Calculated properties

formula	symmetry	case	lab value	method	result
cubic TiCaO3	Pm-3m	+2% biaxial strain parallel to (001), zero out-of-plane strain	-	DFT (PBE)	mean distance to the nearest neighbour 2.122 Å; shortest distance from O to its first shell of neighbours 1.940 Å; longest distance from O to its first shell of neighbours 1.979 Å
Pd	Fm-3m	-	volume = 14.71 Å³/atom (diffraction)	r2SCAN+rVV10	volume 14.8 Å³/atom